DFT results

| crystal | space group | case | experiment | theory | calculated min. direct gap [eV] |
|---|---|---|---|---|---|
| LiBiGe$_2$O$_6$ | #123 | - | - | HSE03 | 3.145 |
| ZrSn$_2$S$_6$ | - | freestanding sheet, -1% biaxial strain in its plane | - | HSE06@PBE | 2.402 |
| InGaO$_3$ | #140 | at 7.5 GPa | InGaO3 (β-Ga2O3 type, C2/m) at ambient pressure: band gap 3.3 eV (approximate) | HSE06@PBE | 1.954 |
| ordered Zr$_{0.5}$Ti$_{0.5}$O$_2$ | #216 | - | Zr0.5Ti0.5O2 (alloy, Pbcn): band gap 3.65 eV (diffuse reflectance at room temperature) | GW (G0W0 from PBE) | 6.236 |
| ilmenite-type MgGeO$_3$ | #148 | at 1.5 GPa | MgGeO3 (Pbca) at ambient pressure: optical gap 5.68 eV (polycrystal, 295 K, diffuse reflectance) | revPBE+D3(BJ) | 3.904 |
| half-Heusler TiCoAs | - | - | - | DFT-HSE06 | 2.796 |
| ordered Ba$_{0.5}$Sr$_{0.5}$TiO$_3$ | #38 | - | Ba0.5Sr0.5TiO3 (alloy, Pm-3m): smallest direct gap 3.96 eV (film, optical transmittance) | DFT-HSE06 | 3.792 |
| Mg$_2$SiO$_4$ | #164 | +1.5% biaxial strain in the (10-10) plane | unstrained Mg2SiO4 (Pnma): optical gap 8.4 eV (optical absorption and reflectivity) | HSE06+D3(BJ) | 6.413 |